Calculated properties

Crystal  Space group  Case  Theory  Remark  Result  measured
Bi2GeO5  Cmc21  put: donor, on: anion, density: saturated, kelvin: 300, level: hse06-edges  py-sc-fermi, on r²SCAN's energies with HSE06's band edges  -  log₁₀ of the 300 K free-electron density in electrons per cubic centimeter 0.40; log₁₀ ND (dissolved donors, cm⁻³) 18.6; EC − EF at 300 K 1.11 eV  -
Na2Si4O9  P63/m  -  r²SCAN+rVV10  with most of the surface rearranged  elongation ratio of the Wulff shape 1.08; flatness of the equilibrium crystal shape 1; area-averaged γ of the equilibrium crystal shape (ECS) 1.19 J/m²; formation energy at a particle size of 5 nm -2.729 eV atom⁻¹; sphericity of the Wulff shape 0.94  -
NiCo3Te8  P2/m  -  r2SCAN  -  shear modulus 33 GPa; E 86 GPa  -
ScCuSb  F-43m  -  r2SCAN  -  atomic volume 19.8 A^3/atom  -
Gd12V11O36  P-1  -  r2SCAN  -  bulk modulus B 175 GPa  -
BaBON (100)  P21/c  -  DD-RSH-CAM, as a correction to r²SCAN  about 0.6 eV less on a face of like energy  IP (DD-RSH-CAM, most stable surface) 5.32 eV; DD-RSH-CAM electron affinity 0.08 eV  -
Zr4ON3  Pm-3m  -  PBEsol  -  calculated band gap 0.00 eV  -
α-B2O3  P3121  -  r2SCAN  -  atomic volume 9.1 A^3/atom  volume 9.05 Å³/atom (diffraction)
Cs2S4O13  C2/c  -  r²SCAN+rVV10  -  atomic volume 16.9 A^3/atom  -
Ba4Sr2Mg2MnTiMo2O18  Immm  -  r²SCAN+U  -  calculated band gap 1.51 eV  -
Na2Cu(SO4)2  P-1  -  r²SCAN+U+rVV10  -  signed distance to the hull of all other phases (positive above) 15 meV atom⁻¹  -
Rb2Os2O9  C2/m  -  r2SCAN  -  magnetic moment 0.00 μB/atom  -
PaV2Si2C (001)  P4/mmm  -  r2SCAN  -  WF 3.12 eV  -
MnFe5Si4  Cmcm  (221) surface  r2SCAN  -  surface energy 1.95 J/m²  -
MgMo3Se4  P1  neutral Se vacancy defect  r2SCAN  -  ΔM_tot per vacancy 0.00 μB  -
K2AgTaTe2Se2  Fdd2  -  r²SCAN+rVV10  -  magnetic moment 0.00 μB/atom  -